Within r2SCANh, LiBaTaSe4 (space group P2/m) is found to have a V/N of 28.2 Å³ per atom.
Within r2SCAN+rVV10, Y3CBr3 (space group R-3) is found to have a V/N of 25.6 Å³ per atom.
orthorhombic Na3AuO2 (space group Ibam) was studied in r²SCAN, where its V/N equals 14.5 Å³ per atom. Measurements on Na3AuO2 (P42/mnm) find a volume of 17.97 Å³/atom (diffraction).
Rb3TiCl4F2 (space group I4/mmm) was studied in r2SCAN+rVV10, where its V/N equals 27.3 Å³ per atom.
Cr2IrPt5 (space group Cmmm) was studied in PBE, where its V/N equals 14.8 Å³ per atom.
monoclinic CoTl8O (space group C2/m) was studied in r²SCAN, where its V/N equals 25.8 Å³ per atom.
Within r²SCAN, cubic ScPd2Cd (space group Fm-3m) is found to have a V/N of 17.2 Å³ per atom.
Within r²SCAN, tetragonal lithium chloride (LiCl) (space group P42/mnm) is found to have a V/N of 21.3 Å³ per atom. In experiments on LiCl (Fm-3m), the volume is 17.00 Å³/atom (diffraction).
Within r²SCAN, ScTiSiP (space group Cmcm) is found to have a V/N of 16.9 Å³ per atom.
(CNCl)4(CCl4) (space group I-4) was studied in r2SCAN+rVV10, where its V/N equals 22.6 Å³ per atom.
tetragonal CsAuBr2 (space group I4/mcm) was studied in r2SCAN+rVV10, where its V/N equals 36.7 Å³ per atom.
orthorhombic iron diantimonide (FeSb2) (space group Pnnm) was studied in PBE, where its V/N equals 20.3 Å³ per atom. In experiments on FeSb2 (Pnnm), the volume is 20.32 Å³/atom (diffraction).
Within r²SCAN, AuCu3-type USn3 is found to have a V/N of 25.5 Å³ per atom. In the lab, it shows a volume of 24.75 Å³/atom (diffraction).
tetragonal KMnFeAs2 (space group P42/mmc) was studied in r²SCAN, where its V/N equals 22.8 Å³ per atom.
trigonal Tl2C6S (space group P-3m1) was studied in r2SCAN+rVV10, where its V/N equals 17.7 Å³ per atom.
rhombohedral Mo(OH)3 (space group R3c) was studied in r2SCAN+U+rVV10, where its V/N equals 8.6 Å³ per atom.
monoclinic Ag3NiF6 (space group P21/c) was studied in r2SCAN+U, where its V/N equals 13.4 Å³ per atom.
Within r²SCAN, LiRhH (space group P4/mmm) is found to have a V/N of 9.2 Å³ per atom.
Within r²SCAN, CsCl-type EuCd is found to have a V/N of 29.8 Å³ per atom.
Within PBE, KI3 (space group C2/m) is found to have a V/N of 68.1 Å³ per atom.
Lu2Hf5O13 (space group P1) was studied in PBE, where its V/N equals 11.9 Å³ per atom.
Within r2SCAN+U, monoclinic Na2MoF6 (space group C2/m) is found to have a V/N of 19.1 Å³ per atom.
Within r²SCAN, monoclinic MnCoIr2Si2 (space group P21/m) is found to have a V/N of 13.5 Å³ per atom.
Within r2SCAN+U, monoclinic Cs2NiO2(O2) (space group C2/c) is found to have a V/N of 22.5 Å³ per atom.
Within r2SCAN+U, monoclinic potassium chromium trifluoride (KCrF3) (space group C2/m) is found to have a V/N of 14.6 Å³ per atom. As measured, it has a volume of 14.55 Å³/atom (diffraction).
monoclinic Ac2MnPtO6 (space group P21/c) was studied in r2SCAN+U, where its V/N equals 13.5 Å³ per atom.
hexagonal thallium(I) orthoborate (Tl3BO3) (space group P63/m) was studied in HSE06, where its V/N equals 20.7 Å³ per atom. In the lab, it shows a volume of 20.09 Å³/atom (diffraction).
SrCaMnAlO5 (space group Cm) was studied in r2SCAN+U+rVV10, where its V/N equals 12.4 Å³ per atom.
Within r²SCAN, BaIn2O2S2 (space group P-3m1) is found to have a V/N of 25.7 Å³ per atom.
tetragonal CrSnOsO6 (space group P42nm) was studied in r2SCAN+U, where its V/N equals 10.9 Å³ per atom.
Within r²SCAN, tetragonal Ta2Co (space group I4/mcm) is found to have a V/N of 15.3 Å³ per atom. In experiments on it, the volume is 15.49 Å³/atom (diffraction).
Within r²SCAN, orthorhombic CsTmZnTe3 (space group Cmcm) is found to have a V/N of 36.2 Å³ per atom. Experimentally, it has a volume of 34.86 Å³/atom (153 K, diffraction).